DFT results

Calculations on Ag4InGaO8 (I-4) with DFT (r2SCAN) yield a crystal density of 7.535 g cm⁻³, an average nearest-neighbor distance of 2.028 Å, an a of 5.636 Å, a c of 10.32 Å, a mean separation ⟨d⟩ between indium and its 8 closest neighbors of 2.367 Å and a mean separation ⟨d⟩ between gallium and its 8 closest neighbors of 2.265 Å. With DFT-PBEsol, we obtain for AlIn2NSb2 (I-4m2, #119) (remark: doubtful: the cell is unstable against strain in DFT) a C11 of 58.22 GPa, a C12 of 77.75 GPa, a C13 of 55.74 GPa, a C33 of 71.66 GPa and a C44 of 22.58 GPa. Calculations on rhodium monoboride (Immm, #71) with DFT (LDA) yield a density of electronic states g(E) within roughly 0.2 eV on either side of the Fermi level of 0.455 states/eV per atom and a ⟨vF⟩ of 3.646 10⁵ m/s. With HSE03, we obtain for lead monotelluride (P63/mmc, #194) an atomic volume of 35.3 Å³ per atom. Experimentally, PbTe (Fm-3m) has a volume of 33.60 Å³/atom (diffraction).